First-principles data

ZnIn₂SSe₃ (P1, No. 1)
functional: PET-OMat-S (machine-learned potential)
volume: 27.6 Å³/atom

ordered Sc₀.₅In₀.₂₅Ga₀.₂₅N (P4mm, No. 99)
functional: PBEsol
volume: 11.2 Å³/atom

Rb2SrCd2S4 (C2/m), +2% biaxial strain in the (001) plane
functional: r²SCAN+D3(BJ)
volume: 29.0 Å³/atom

BiInSb₂S₆ (R3m, No. 160)
functional: SevenNet-l3i5+D3(BJ) (machine-learned potential)
volume: 23.3 Å³/atom

TiSnPtTe6 (P3m1)
functional: HSE06+D3(BJ)
volume: 26.1 Å³/atom

Ti₂Pd₃ (C2/m, No. 12)
functional: r2SCAN
volume: 15.2 Å³/atom
lab value: Ti2Pd3 (Cmcm): volume 15.33 Å³/atom (diffraction)

ordered Si₀.₅Sn₀.₅ (R-3m, No. 166)
functional: GFN1-xTB (tight binding)
volume: 26.5 Å³/atom

anti-CdI2-type dititanium oxide
functional: HISS
volume: 11.8 Å³/atom

PoO2 (Fm-3m)
functional: r2SCAN
volume: 13.5 Å³/atom
lab value: volume 15.33 Å³/atom (diffraction)

CaGe₄O₉ (C2, No. 5)
functional: BLYP+D3(BJ)
volume: 12.6 Å³/atom

molybdenum diphosphide (C2/m, No. 12), under 12 GPa pressure
functional: r2SCAN
volume: 13.8 Å³/atom

ordered In₀.₂₅Ga₀.₇₅P₀.₇₅As₀.₂₅ (R3m, No. 160)
functional: PBEsol
volume: 22.0 Å³/atom